First-principles data

formula & symmetry & case & experiment & method & remark & top optical phonon [cm-1] \\
\hline
Ir2In2B & Immm & - & - & HSE12 & without LO-TO splitting & 625 \\
Mn2CoGa & F-43m & +0.8% biaxial strain in the (111) plane & - & SevenNet-l3i5 (machine-learned potential) & without LO-TO splitting & 219 \\
Mg3IrAu2 & P4/mmm & - & - & HSE06 hybrid DFT & without LO-TO splitting & 332 \\
MgCd2S3 & P-3m1 & - & - & DFT (PBEsol) & without LO-TO splitting & 315 \\
AsOF & P-1 & at 8 GPa & - & SevenNet-l3i5+D3(BJ) (machine-learned potential) & without LO-TO splitting & 694 \\
TlGaSSe & P6_3mc & +2.4% biaxial strain in the (0001) plane & - & PET-MAD-S 1.6+D3(BJ) (machine-learned potential) & without LO-TO splitting & 274 \\
Ag3AsO4 & P-43n & +1% biaxial strain in the (001) plane & - & PET-OMAD-S (machine-learned potential) & without LO-TO splitting & 728 \\
germanium diselenide (GeSe2) & Pa-3 & - & - & HSE06 hybrid DFT & without LO-TO splitting & 273 \\
Ti2Co3Al & P4/mmm & - & - & DFT (PBEsol) & without LO-TO splitting & 366 \\
Ta4CoSi & I422 & +1.6% uniaxial strain along [110], other dimensions held & - & DFT (PBEsol) & without LO-TO splitting & 423 \\
lime (calcium oxide) & - & +1.5% uniaxial strain along [110] & unstrained CaO (Fm-3m): highest zone-centre phonon = 295 cm⁻¹ (infrared dielectric response) & r2SCAN meta-GGA & without LO-TO splitting & 300 \\
VW2N3 & Cm & - & - & PET-MAD-S 1.6 (machine-learned potential) & without LO-TO splitting & 588 \\
CuPd2Sn & Fm-3m & on the lattice of HfPd2Sn & - & r2SCAN meta-GGA & without LO-TO splitting & 119 \\
Ta2CoAl3 & R-3m & +1% uniaxial strain along [11-20], other dimensions held & - & HSE06 hybrid DFT & without LO-TO splitting & 539 \\
TiMo2Cu & F-43m & - & - & MACE-MPA-0 (machine-learned potential) & without LO-TO splitting & 229 \\
LaCuAs & P6_3/mmc & on the lattice of LaAgAs & - & HSE06 hybrid DFT & without LO-TO splitting & 153 \\
GaB3As3Sb & P3m1 & - & - & r2SCAN meta-GGA & without LO-TO splitting & 664 \\
AlNbO4 & F-43m & on the lattice of GaNbO4 & - & SOGGA11 & without LO-TO splitting & 934 \\
LiZnBiF6 & P3 & - & - & SevenNet-0 (machine-learned potential) & without LO-TO splitting & 416 \\
VIrCo & P6_3/mmc & +1.5% biaxial strain in the (0001) plane, other dimensions held & - & r2SCAN meta-GGA & without LO-TO splitting & 274 \\
AuCu2In & I-4m2 & - & - & PET-OMat-S (machine-learned potential) & without LO-TO splitting & 169 \\
RbYSnBr6 & P312 & - & - & MACE-MPA-0 (machine-learned potential) & without LO-TO splitting & 188 \\
InGaAlP3 & P3m1 & - & - & DFT (PBEsol) & without LO-TO splitting & 435 \\
GaAl2N3 & P3m1 & at 3 GPa & - & DFT (PBEsol) & without LO-TO splitting & 786 \\